Simulation summary

crystal & space group & case & theory & result & measured \\
\hline
ZrCoBi & F-43m & - & PBEsol & lattice parameter along the a axis 6.140 angstrom; ρ 10.30 g/cm³; average nearest-neighbor distance 2.659 angstrom; shortest bond length from Co to its first coordination sphere 2.659 angstrom; distance from Co to its farthest first-shell neighbor 2.659 angstrom & a = 6.174 Å (polycrystal, X-ray diffraction) \\
AlN & F$\bar{4}$3m & - & r2SCAN & bulk modulus B 211 GPa & AlN (wurtzite, P63mc): bulk modulus = 207.9 GPa \\
InS & - & sheet, in-plane uniaxial ε = -1.5%, ⊥ shortest lattice translation & r2SCAN & ionization energy 6.65 eV & - \\
BP & P6$_{3}$/mmc & - & PBE0 & computed E$_{gap}$ 0.97 eV & BP (adamantine, F-43m): band gap = 2.0 eV (300 K) \\